Within DFT-PBE, rock-salt SrTe (Fm-3m) (+1.2% uniaxial strain along [001]) is found to have a lowest optical phonon at the zone centre (negative if imaginary) of 100.4 cm⁻¹, a mean electronic relative permittivity of 5.915, a long-wavelength refractive index (mean over directions) of 2.432 and a birefringence (extraordinary less ordinary index) of -0.008. When unstrained SrTe (Fm-3m) is measured, the refractive index is 2.408 (at 589 nm).
orthorhombic ordered Ge0.5Sn0.5O2 (Cmmm) was studied in DFT-PBEsol (remark: without LO-TO splitting), where its highest zone-center phonon equals 774 cm⁻¹.
hexagonal BN (boron nitride) (P-6m2) (+1.5% uniaxial strain parallel to [11-20]) was studied in HSE06@PBE, where its calculated smallest direct gap equals 5.779 eV. When BN (hexagonal (layered), P63/mmc) is measured, the smallest direct gap is 6.42 eV (film, 300 K, photocurrent excitation spectroscopy).
Within revPBE+D3(BJ), tetragonal Ga3PAs2 (I-4m2) is found to have a calculated band gap of 0.7 eV.